Compound	Symmetry	System	Theory	Remark	Result	measured
trigonal Al5N6Y	P-3m1, no. 164	-	rSCAN	doubtful: it includes the strain energy of another functional's geometry	E_f -1.36 eV per atom	-
monoclinic Al8Cd2NiPt	P2/m, no. 10	-	GGA-PBE	-	calculated electronic band gap 0.00 eV	-
face-centered cubic cobalt	-	uniaxial [111] strain of +1.5%	PW91	-	density of electronic states g(E) within roughly 0.2 eV on either side of the Fermi level 1.192 states/eV per atom; average electron speed at the Fermi level 3.669 10⁵ m/s; spin polarization near the Fermi level -74.38 %; largest atomic spin magnetic moment 1.720 Bohr magnetons	Co (cubic close-packed (fcc), nanocrystalline, Fm-3m): ordered moment = 1.8 μB (film, 21.6 nm, for Co, 300 K, SQUID magnetometry)
monoclinic NbO10Ta2V	Pm, no. 6	-	PET-OMat-S (machine-learned potential)	-	average volume per atom 13.9 Å3/atom	-